Cd$_{3}$ZnSe$_{2}$Te$_{2}$ (space group No. 35)
functional: GGA-PBEsol
volume: 29 Å³/atom

Lu$_{2}$GaAlO$_{6}$ (space group No. 12)
functional: GGA-PBE
volume: 11 Å³/atom

tetragonal SrZrO$_{3}$
functional: r²SCAN
volume: 14 Å³/atom
expt.: SrZrO3 (Pnma): volume 13.79 Å³/atom (diffraction)

LuB$_{6}$ (space group No. 221)
functional: PET-OMAD-S (machine-learned potential)
volume: 10 Å³/atom

CsKO (space group No. 216)
functional: MACE-MPA-0 (machine-learned potential)
volume: 27 Å³/atom

ordered ZnS$_{0.5}$Se$_{0.5}$ (space group No. 8)
functional: GGA-PBE
volume: 22 Å³/atom

cubic BAs (space group F-43m)
functional: LDA
volume: 13 Å³/atom
expt.: volume 13.63 Å³/atom (diffraction)

RuNbO$_{4}$ (space group No. 65)
functional: r²SCAN
volume: 11 Å³/atom

TiTa2NbC4 (space group P-1)
functional: r²SCAN
volume: 11 Å³/atom

InGaSe2 (space group P1)
functional: PBE+D3(BJ)
volume: 24 Å³/atom

CrTaO$_{4}$ (space group No. 65)
functional: PET-OMat-S (machine-learned potential)
volume: 11 Å³/atom

GaAlAsSb (space group No. 156)
functional: GGA-PBEsol
volume: 26 Å³/atom